Simulation summary

We ran r²SCAN on In<sub>2</sub>AlP<sub>3</sub> [Imm2] and found that its volume is 23.8 Å³/atom.
We ran r²SCAN on Sc<sub>2</sub>Te<sub>3</sub> [R-3c] and found that its volume is 30.5 Å³/atom. Experiment gives Sc2Te3 (Fddd) a volume of 29.41 Å³/atom (298 K, diffraction).